Simulation summary

* Nb2W2CN3 (P3m1): PBEsol (remark: without LO-TO splitting) maximum zone-center phonon frequency (no LO-TO splitting) 717 cm^-1
* hexagonal lanthanum oxide (P-3m1, trigonal): r2SCAN (remark: without LO-TO splitting) maximum zone-center phonon frequency (no LO-TO splitting) 442 cm^-1 [expt.: highest zone-centre phonon 408 cm⁻¹ (single crystal, Raman spectroscopy)]
* PtIr2Cu3 (P-6m2), +1.5% biaxial strain in the (0001) plane: PBEsol (remark: without LO-TO splitting) maximum zone-center phonon frequency (no LO-TO splitting) 244 cm^-1
* Cu3Sn (P63/mmc), +2% biaxial strain in the (0001) plane, other dimensions held: HSE06 (remark: without LO-TO splitting) maximum zone-center phonon frequency (no LO-TO splitting) 191 cm^-1